Simulation summary

Calculations on the (10$\bar{1}$0) facet of hexagonal Ti$_{2}$Co$_{3}$Si [P6$_{3}$/mmc] (d$_{slab}$ = 4.1 Å) with DFT (PBEsol) yield a surface energy of 2.92 J/m².
Calculations on neutral nitrogen at an interstitial site in hexagonal CaAg$_{3}$Ga$_{2}$ [P6/mmm] (periodic cell with 36 atoms) with r2SCAN meta-GGA yield a density of states within about 0.4 eV of the Fermi level of 0.347 states/eV per atom.
Calculations on monoclinic ZrO (zirconium(II) oxide) [C2/m] with DFT (PBEsol) yield an energy of formation of -2.64 eV per atom.
Calculations on the (1 0 1) facet of tetragonal Ca$_{3}$Al$_{2}$O$_{6}$ (C3A) [I4/mmm] (d$_{slab}$ = 7.2 Å) with HISS (remark: doubtful: it includes the strain energy of another functional's geometry) yield a surface energy of 1.04 J/m².
Measurements on bulk Si (4-layer polytype, P63/mmc) find a band gap of 1.2 eV (optical transmission). Calculations on the (10$\bar{1}$1) facet of lonsdaleite elemental silicon (H-terminated 4.4 Å slab) with HSE06 hybrid DFT yield a calculated band gap of 2.44 eV.
With HSE06 hybrid DFT, we obtain for monoclinic LaNi$_{2}$GeN [C2/c] a density of states within about 0.4 eV of the Fermi level of 0.385 states/eV per atom.
When bulk NbTe2 (C2/m) is measured, the band gap is 0 eV (a metal, no gap). With HSE06+D3(BJ), we obtain for a sheet of 1T-NbTe2 [P-3m1] (4 layers) a calculated band gap of 0.00 eV.
Calculations on monoclinic Sn$_{3}$Se$_{4}$ [C2/m] with HISS yield a calculated band gap of 0.00 eV.
Calculations on tetragonal Mg$_{5}$AgIn$_{4}$ [P4/mmm] with r2SCAN meta-GGA yield an energy of formation of -0.14 eV per atom.
With HSE12s, we obtain for the (1 0 1) facet of tetragonal Mg$_{2}$Sc$_{2}$Ir$_{4}$B [I4/mmm] (d$_{slab}$ = 9.4 Å) a calculated band gap of 0.00 eV.
Calculations on Ag substituting for In (site 1 of 2) in bixbyite In2O3 [Ia-3] (1 in 16) with r2SCAN+D3(BJ)-ATM yield a substitution energy of 5.23 eV.
With DFT (PBEsol), we obtain for the (0001) surface of ScFe6Ge4 [R-3m] (6.5 Å film) (remark: not the ground state) a density of states within about 0.2 eV of the Fermi level of 1.181 states/eV per atom, a spin polarisation near the Fermi level of -4.43 % and a largest spin moment on one atom of 2.066 μB.
Calculations on the (1 1 0) facet of tetragonal V$_{2}$Ir$_{3}$Al [P4/mmm] (d$_{slab}$ = 3.9 Å) with HSEsol+SOC yield a work function of 4.96 eV.
Calculations on the (0 1 0) facet of orthorhombic VPd$_{5}$ [Cmmm] (d$_{slab}$ = 5.7 Å) with DFT (PBEsol) yield a surface energy of 1.69 J/m².
With r2SCAN meta-GGA, we obtain for CaMnRuSi2 [I-4m2] a volume of 16.7 Å³ per atom.
With DFT (PBEsol), we obtain for a neutral N vacancy (next to 3 Hf and 3 Ti) in Hf6TiC5N2 [Cm] (42-atom cell, from the pure elements) a defect formation energy of 2.60 eV.
Calculations on neutral hydrogen at an interstitial site in hexagonal ZrNbN$_{2}$ [P6$_{3}$mc] (pure-element reservoirs, 32-atom supercell) with PET-MAD-S 1.6 (machine-learned potential) yield a defect formation energy of 1.23 eV.
With r2SCAN meta-GGA, we obtain for the (10$\bar{1}$0) facet of hexagonal CaCdPb [P$\bar{6}$2m] (d$_{slab}$ = 6.7 Å) a surface energy of 0.84 J/m².
As measured, undoped Al2O3 (θ, C2/m) has a band gap of 7.4 eV. With HSE06 hybrid DFT, we obtain for a nickel substitutional on aluminum (4-fold site) in theta-aluminum(III) oxide (1-in-16 replacement) a calculated widest gap near the Fermi level of 3.071 eV, a calculated gap between filled and empty levels of 3.071 eV, a net spin moment of the cell of 3 μB and a largest spin moment on one atom of 2.067 μB.
Experiment gives ScCo2Sn (Fm-3m) an ordered moment of 0.55 μB (for Co, magnetization at 5 K). Calculations on tetragonal ScCo$_{2}$Sn [P4/mmm] with WC yield a density of states within about 0.4 eV of the Fermi level of 0.584 states/eV per atom, a spin polarisation near the Fermi level of 8.46 % and a largest spin moment on one atom of 0.595 μB.
Calculations on Cu4Ga3AlO8 [P-3m1] with DFT (PBEsol) yield an energy of formation of -1.55 eV per atom.
Calculations on the (1 0 0) facet of tetragonal RuCo$_{2}$Cu [I$\bar{4}$m2] (d$_{slab}$ = 5.3 Å) with PBEsol+DMFT yield a largest lasting moment of a d shell in the paramagnet of 1.514 μB, a largest instantaneous moment of a d shell of 1.844 μB and a mass enhancement of the quasiparticles of 3.291.
With rVV10, we obtain for a 2D form of monoclinic PtSSe [Cm] (layer count 1) a cleavage energy of 0.52 J/m².
With HSE06 hybrid DFT, we obtain for triclinic CuSiF$_{6}$ (copper silicofluoride) [P$\bar{1}$] a calculated gap between filled and empty levels of 4.806 eV and a largest spin moment on one atom of 0.866 μB.
With r2SCAN meta-GGA, we obtain for monoclinic ScSeS [C2/m] a lattice constant a of 13.98 Å, a lattice constant b of 3.818 Å and a lattice constant c of 5.153 Å.
Calculations on V6CrRu5 [Immm] with PBEsol+DMFT yield a calculated band gap of 0.00 eV.
Calculations on a neutral vacancy on the bismuth sublattice in monoclinic AuBiO$_{2}$ [C2/m] (pure-element reservoirs, 32-atom supercell) with r2SCAN+D3(BJ)-ATM (remark: doubtful: it includes the strain energy of another functional's geometry) yield a defect formation energy of 4.60 eV.
With MACE-MPA-0 (machine-learned potential), we obtain for hexagonal Al$_{3}$PAs$_{2}$ [P6$_{3}$mc] an energy of formation of -0.52 eV per atom.
As measured, Ca2SiO4 (β (larnite), P21/c) has a formation enthalpy of -2255 kJ/mol (298.15 K). With HSE06 hybrid DFT, we obtain for K2NiF4-type calcium orthosilicate an energy of formation of -2.99 eV per atom.
With PET-OMat-S (machine-learned potential), we obtain for the (1 0 0) facet of rutile chromium(IV) oxide [P4$_{2}$/mnm] (d$_{slab}$ = 4.4 Å) a surface energy of 1.19 J/m².
With r2SCAN meta-GGA, we obtain for Ru3Co [P-6m2] a density of states within about 0.4 eV of the Fermi level of 0.856 states/eV per atom, a spin polarisation near the Fermi level of -12.92 % and a largest spin moment on one atom of 1.793 μB.
Calculations on Sn substituting for Si in akimotoite (MgSiO3) [R-3] (1 in 14) with r2SCAN meta-GGA yield a substitution energy of 4.33 eV.